{"formula": "rhodium (Rh)", "sg": "I4/mmm", "xc": "HSE", "average volume per atom [Å³/atom]": 14, "expt.": "Rh (Fm-3m): volume 13.75 Å³/atom (diffraction)"}
{"formula": "VTi2SiC4", "sg": "P3m1", "case": "uniaxial strain ∥ [11-20]: -1%", "xc": "GGA-PBEsol", "electronic density of states near the Fermi level (within about 0.2 eV) [states/eV per atom]": 0.350, "strain energy [meV/atom]": 0.848, "uniaxial stress (+ tensile, − compressive) [GPa]": -2.326}
{"formula": "Ba3Mg3AsN2H3", "sg": "R3", "xc": "r²SCAN", "lowest zone-centre optic mode frequency (negative when imaginary) [cm-1]": 51.20}
{"formula": "Y6Co4NiPd", "sg": "I4/mmm", "case": "uniaxial strain ∥ [100]: +2.4%", "xc": "HISS", "electronic density of states near the Fermi level (within about 0.4 eV) [states/eV per atom]": 0.465, "spin polarization ratio near the Fermi energy [%]": 13.26, "maximum local spin moment [μ_B]": 1.647, "strain energy [meV/atom]": 4.427, "uniaxial stress (+ tensile, − compressive) [GPa]": 2.666}
{"formula": "barium aluminate (BaAl2O4)", "sg": "Ama2", "case": "+2% biaxial strain parallel to (001)", "xc": "HSE", "calculated smallest direct gap [eV]": 5.531, "expt.": "BaAl2O4 (P63): optical gap 6.5 eV (roughly, at 10 K, by ultraviolet excitation spectroscopy, on a powder)"}
{"formula": "Nb2Pt", "sg": "P4/nmm", "xc": "PET-OMAD-S (machine-learned potential)", "shear modulus (VRH average) [GPa]": 55.46, "Hill Young's modulus E_H [GPa]": 151.3, "elastic tensor component C11 [GPa]": 233.2, "elastic tensor component C12 [GPa]": 177.0, "elastic tensor component C13 [GPa]": 143.1, "elastic tensor component C33 [GPa]": 275.5}
{"formula": "AuAg4Sn", "sg": "C2/m", "xc": "HSEsol", "electronic density of states near the Fermi level (within about 0.2 eV) [states/eV per atom]": 0.235}
{"formula": "BaSrAuBi", "sg": "F-43m", "xc": "GGA-PBEsol", "elastic tensor component C44 [GPa]": 14.71, "Poisson's ratio (Hill)": 0.292, "longitudinal sound speed in the polycrystalline material [km/s]": 2.769, "isotropic aggregate V_S [km/s]": 1.501, "elastic Debye temperature θ_D [K]": 156.4}